Task: estimate the r2SCAN result for a (10-11)-oriented surface of ErTi2Fe9 in R-3m, No. 166.
Answer: E_surf 2.38 J m-2

Task: estimate the r2SCAN result for PbMnO3 in C2/c.
Answer: maximum local moment m_max 2.42 μ_B, magnetization 0.00 T and energetic preference for ferromagnetism over the lowest-lying alternative ordering -57 meV per magnetic atom

Q: What does r2SCAN give for Th3CoCd3 in Fd-3m?
A: The incompressibility is 77 GPa.

Task: estimate the r2SCAN result for Sc2OsCd in Fm-3m, No. 225.
Answer: V/N 18.5 Å³/atom

Task: estimate the r2SCAN result for the (110) surface of Pd2ZrSn in Fm-3m.
Answer: E_surf 1.39 J m-2

Q: What does r2SCAN give for 6H-perovskite LiBa3Ir2O9?
A: The V/N is 13.8 Å³/atom.
Experiment gives it a volume of 13.80 Å³/atom (diffraction).

Task: estimate the r2SCAN result for Zr2WSi2 in P4/mbm, No. 127.
Answer: G-modulus 117 GPa and modulus of elasticity 289 GPa

Q: What does r2SCANh give for LuGa24Al7N32 in P1?
A: The magnetization M is 0.00 μ_B/atom.

Q: What does r2SCAN give for the neutral N vacancy (V_N) in CaRu2GeN in Cmcm, No. 63 (N-rich growth conditions)?
A: The formation energy is 2.97 eV.

Q: What does r2SCAN give for a (100)-oriented surface of MnGe in P213, No. 198?
A: The E_surf is 1.01 J m-2.

Q: What does r2SCAN give for a (11-20)-oriented surface of Pt2BiSb in P-6m2, No. 187?
A: The E_ads(H) from r2SCAN is -0.23 eV, the E_ads(S) from r2SCAN is -0.44 eV and the r²SCAN adsorption energy difference ΔE_H* − ΔE_S* is 0.21 eV.

Q: What does r2SCAN+rVV10 give for a (11-20)-oriented surface of Cd4BeTe5 in R3m, No. 160?
A: The IE (semilocal DFT) is 5.33 eV and the electron affinity χ from a semilocal functional is 3.95 eV.

Task: estimate the r2SCAN result for a (111)-oriented surface of YIn2Pb in P4/mmm, No. 123.
Answer: work function Φ 3.87 eV

Q: What does HSE06 give for AlTi2O5 in Cmcm?
A: The E_form is -3.14 eV per atom.

Task: estimate the r2SCAN+U result for SmCrTeO6 in P-31c.
Answer: V/N 12.7 Å³/atom

Q: What does G₀W₀@r2SCAN give for AgAlSeS in Cc, No. 9 (start: r²SCAN)?
A: The smallest direct energy gap from single-shot GW with r²SCAN orbitals and eigenvalues is 2.99 eV and the difference between the direct and fundamental band gaps (G0W0 from r2SCAN) is 0.00 eV.